DFT results

[r2SCAN] Cd5ZnO6 [C2/m], (131) surface: surface energy γ = 0.73 J/m^2
[r2SCAN] Be2 N2 Zn1(101̄1) [R3̄m, no. 166]: ionization energy = 4.45 eV
[r2SCAN] Sc5Th2Zr3C3N7 [Cm], (100) surface: surface energy γ = 0.61 J/m^2
[r2SCAN] Cu6 H2 Ni1 Os6 Ru3 Zn2 [P3m1, no. 156]: shear elastic modulus = 112 GPa, E-modulus = 291 GPa
[r2SCAN+rVV10] Bi6 Mg4 Ni1 Rh6(100) [Im3̄m, no. 229], non-spin-polarized (remark: perhaps lowered by a distortion): surface energy γ = 1.06 J/m^2
[r2SCAN] Zr2PbC [P63/mmc]: theoretical bandgap = 0.00 eV
[optB86b-vdW] B1 Cl1 S1 [P321, no. 150]: formation energy from the elements = -0.70 eV/atom
[r2SCAN+D4] Al1 Cl1 Te3 Zr1 [P3̄m1, no. 164]: formation energy from the elements = -1.07 eV/atom
[r2SCAN] Bi1 O2 Y2(013) [Amm2, no. 38]: surface energy γ = 0.75 J/m^2
[HSE06] Mg3WN4 [Pmn21]: formation energy from the elements = -0.91 eV/atom
[r2SCAN] Fe1 Mo1 O6 Sr2 [Fm3̄m, no. 225]: mean atomic volume = 12.3 Å³ per atom [lab value: Fe1 Mo1 O6 Sr2 (I4/mmm): volume 12.28 Å³/atom (diffraction)]
[r2SCAN+rVV10] Sb1 Sr1 Zr1 [P4/nmm, no. 129] (remark: the magnetic order is undecided): maximum on-site magnetic moment = 0.12 μB, volume magnetization μ0M = 0.00 T, abs((N_↑ − N_↓)/(N_↑ + N_↓)) at EF = 0.00 %, energy by which FM order is favored over the best competing order = -1 meV per magnetic atom
[r2SCAN+rVV10] Gd1 Hg30 Li1 S24 Se8 [Cm, no. 8]: mean atomic volume = 26.0 Å³ per atom
[r2SCAN] Ag2WTe4 [I-42m]: formation energy from the elements = -0.02 eV/atom
[HSE06] ordered Li₂Cd₀.₅Zn₀.₅In₂Se₂S₃ [P2₁/m, no. 11]: theoretical bandgap = 2.39 eV
[r2SCAN] Ag2 Hg2 S4 Se1 Si1 [P2₁, no. 4]: theoretical bandgap = 0.98 eV
[r2SCAN] Ag1 F8 K1 Y2 [P2₁/m, no. 11]: mean atomic volume = 13.4 Å³ per atom
[r2SCAN] F2 O4 Sb1 Ta1 [C2/m, no. 12]: shear elastic modulus = 43 GPa, E-modulus = 99 GPa
[HSE06] Ag1 F10 Y3 [Fm3̄m, no. 225]: theoretical bandgap = 6.05 eV
[HSE06] Tl2YSb4O12Cl [Cm]: theoretical bandgap = 0.93 eV
[r2SCAN+rVV10] Ba2 Ca1 H6 [P3̄m1, no. 164]: formation energy from the elements = -0.63 eV/atom
[r2SCAN] Ge5 La3 [Cmcm, no. 63]: density ρ = 6.76 g cm⁻³, decomposition energy (negative if stable) = 50 meV/atom, cohesive energy of the solid = 4.70 eV/atom, N(EF) = 0.65 per eV per atom
[r2SCAN+U] K18Ni10Sn11O40 [P1]: mean atomic volume = 13.4 Å³ per atom
[r2SCAN] Fe2 Mn4 V5(101) [P4/mmm, no. 123]: surface energy γ = 2.43 J/m^2
[r2SCAN+rVV10] ordered In₀.₉Al₀.₁Sb₀.₂As₀.₈(312) [P4̄, no. 81]: surface energy γ = 0.68 J/m^2
[r2SCAN+rVV10] Ge3 H2 O7 [C2, no. 5]: mean atomic volume = 8.6 Å³ per atom
[r2SCAN] Sr₂CrWO₆ double perovskite [I4/m, no. 87]: shear elastic modulus = 96 GPa, E-modulus = 246 GPa
[r2SCAN+rVV10] Ba39 Bi16 O16 Tc1 [I4/mmm, no. 139]: formation energy from the elements = -1.87 eV/atom
[r2SCAN] Ni1 Pd1 W1(110) [Pmmn, no. 59], non-spin-polarized: surface energy γ = 2.31 J/m^2
[r2SCAN+rVV10] Cd3 S1 Se2 [Cc, no. 9]: formation energy from the elements = -0.74 eV/atom
[r2SCANh] Ac1 Ba1 O32 Rb31 Ti7 [P1, no. 1]: theoretical bandgap = 3.10 eV
[r2SCAN] ordered Mg₀.₅Cd₀.₅Co₄B₄ [P2/c, no. 13]: formation energy from the elements = -0.21 eV/atom